DFT results

| crystal | symmetry | case | theory | result | experiment |
|---|---|---|---|---|---|
| Cu1 Lu1 O2 | P63/mmc, no. 194 | -1% biaxial strain parallel to (10-10) | DD-RSH-CAM | calculated band gap 4.97 eV | - |
| As1 Ga1 In1 P1 | Pmm2, no. 25 | [001] axis strained uniaxially by -1.2% | r2SCAN meta-GGA | lattice constant a 4.079 Å; lattice constant b 4.106 Å; lattice constant c 5.747 Å; density 5.010 g/cm³; mean distance to the nearest neighbour 2.455 Å; shortest distance from Ga to its first shell of neighbours 2.407 Å | - |
| F6 K2 Pt1 | Fm-3m, no. 225 | - | r2SCAN meta-GGA | volume 15.5 Å³ per atom | F6 K2 Pt1 (P-3m1): volume = 14.81 Å³/atom (diffraction) |
| Fe1 Sb1 V1 | P63/mmc, no. 194 | [1-100] axis strained uniaxially by +1.5% | HSE06 hybrid DFT | calculated band gap 0.00 eV | - |
| WTaNb2C2 | P3m1 | - | GGA-PBEsol | elastic constant C33 491.2 GPa; elastic constant C44 108.8 GPa; Drude plasma energy (mean over directions) 4.338 eV; Drude plasma energy (in the basal plane) 4.244 eV; Drude plasma energy (along c) 4.519 eV; resistivity times mean free path, ρλ (mean over directions) 14.26 10⁻¹⁶ Ω m² | - |
| post-perovskite MgSiO3 | - | - | HSE06 hybrid DFT | calculated band gap 7.04 eV | MgSiO3 (enstatite, Pbca): band gap = 8.8 eV (300 K, normal-incidence specular reflectance) |
| Al1 N2 Y1 | P3m1, no. 156 | [1-100] axis strained uniaxially by -1.5% | MS2 | calculated band gap 1.95 eV | - |
| Ca1 O6 Pb2 Pt1 | Cmmm, no. 65 | [100] axis strained uniaxially by +3% | DFT-LDA | volume 14.2 Å³ per atom | - |